Q: What does GGA-PBEsol give for Li3Sb in Fm-3m?
A: The polycrystalline Poisson's ratio ν (Hill average) is 0.178.

Q: What does GGA-PBEsol give for half-Heusler AsLiMg?
A: The polycrystalline Poisson's ratio ν (Hill average) is 0.196, the aggregate compressional wave velocity V_P is 5.716 km s⁻¹, the transverse acoustic velocity v_T in polycrystalline form is 3.514 km s⁻¹ and the elastic-constant Debye temperature T_D is 429.5 K.

Q: What does GGA-PBEsol give for alpha′-Ag3In?
A: The polycrystalline Poisson's ratio ν (Hill average) is 0.380, the aggregate compressional wave velocity V_P is 3.686 km s⁻¹, the transverse acoustic velocity v_T in polycrystalline form is 1.620 km s⁻¹ and the elastic-constant Debye temperature T_D is 208.8 K.

Q: What does GGA-PBE give for B1 InP?
A: The polycrystalline Poisson's ratio ν (Hill average) is 0.287, the aggregate compressional wave velocity V_P is 4.660 km s⁻¹, the transverse acoustic velocity v_T in polycrystalline form is 2.548 km s⁻¹ and the elastic-constant Debye temperature T_D is 305.7 K.
Experiment gives InP (F-43m) a Debye temperature of 425 K (quoted as acoustic-phonon Debye temperature, approximate). Experiment gives InP (zincblende, F-43m) a Poisson's ratio of 0.37 (single crystal, 300 K, stress and strain within (111) plane, derived from measured elastic constants, ultrasound velocity), a longitudinal speed of sound of 5.13 km/s (300 K) and a transverse speed of sound of 3.103 km/s (300 K, one of two shear modes).

Q: What does LDA give for cubic NSc?
A: The polycrystalline Poisson's ratio ν (Hill average) is 0.195, the aggregate compressional wave velocity V_P is 10.16 km s⁻¹, the transverse acoustic velocity v_T in polycrystalline form is 6.256 km s⁻¹ and the elastic-constant Debye temperature T_D is 926.6 K.
Measurements on it find a Debye temperature of 721 K.

Task: estimate the PET-OMAD-S (machine-learned potential) result for rock-salt HK.
Answer: polycrystalline Poisson's ratio ν (Hill average) 0.195, aggregate compressional wave velocity V_P 4.340 km s⁻¹, transverse acoustic velocity v_T in polycrystalline form 2.670 km s⁻¹ and elastic-constant Debye temperature T_D 312.9 K

Task: estimate the GGA-PBEsol result for antifluorite Rb2Se in Fm-3m.
Answer: polycrystalline Poisson's ratio ν (Hill average) 0.303, aggregate compressional wave velocity V_P 2.748 km s⁻¹, transverse acoustic velocity v_T in polycrystalline form 1.459 km s⁻¹ and elastic-constant Debye temperature T_D 140.0 K

Task: estimate the GGA-PBEsol result for Ag3Sn in No. 221.
Answer: polycrystalline Poisson's ratio ν (Hill average) 0.379, aggregate compressional wave velocity V_P 3.675 km s⁻¹, transverse acoustic velocity v_T in polycrystalline form 1.620 km s⁻¹ and elastic-constant Debye temperature T_D 207.2 K

Task: estimate the GGA-PBEsol result for K2S in No. 225.
Answer: polycrystalline Poisson's ratio ν (Hill average) 0.286, aggregate compressional wave velocity V_P 4.250 km s⁻¹, transverse acoustic velocity v_T in polycrystalline form 2.326 km s⁻¹ and elastic-constant Debye temperature T_D 240.8 K

Q: What does GGA-PBE give for zinc-blende AlP in F-43m?
A: The polycrystalline Poisson's ratio ν (Hill average) is 0.261, the aggregate compressional wave velocity V_P is 7.951 km s⁻¹, the transverse acoustic velocity v_T in polycrystalline form is 4.525 km s⁻¹ and the elastic-constant Debye temperature T_D is 544.0 K.
When it is measured, the Debye temperature is 687 K (300 K).

Task: estimate the PET-OMAD-S (machine-learned potential) result for B1 BaO.
Answer: polycrystalline Poisson's ratio ν (Hill average) 0.277, aggregate compressional wave velocity V_P 4.503 km s⁻¹, transverse acoustic velocity v_T in polycrystalline form 2.502 km s⁻¹ and elastic-constant Debye temperature T_D 301.1 K
Experimentally, it has a Poisson's ratio of 0.297 (isotropic average of measured elastic constants), a longitudinal speed of sound of 4.489 km/s (rock salt, 280 K, adiabatic, Hill average of single-crystal constants, ultrasonic pulse), a transverse speed of sound of 2.436 km/s (rock salt, single crystal, 298 K, Hill average from single-crystal constants, ultrasonic pulse) and a Debye temperature of 291.6 K (rock salt, 298 K, from elastic constants, Hill average of single-crystal constants).

Task: estimate the LDA result for B2 ClCs (at 6 gigapascals).
Answer: polycrystalline Poisson's ratio ν (Hill average) 0.292, aggregate compressional wave velocity V_P 4.058 km s⁻¹, transverse acoustic velocity v_T in polycrystalline form 2.198 km s⁻¹ and elastic-constant Debye temperature T_D 244.8 K
As measured, ClCs (ClCs structure, Pm-3m) at ambient pressure has a transverse speed of sound of 1.585 km/s (polycrystal, derived from elastic constants and density, VRH average). As measured, ClCs (ClCs type, Pm-3m) at ambient pressure has a longitudinal speed of sound of 2.809 km/s (298 K, Hill average from single-crystal constants, ultrasonic pulse). As measured, ClCs (Pm-3m) at ambient pressure has a Poisson's ratio of 0.27 and a Debye temperature of 175 K.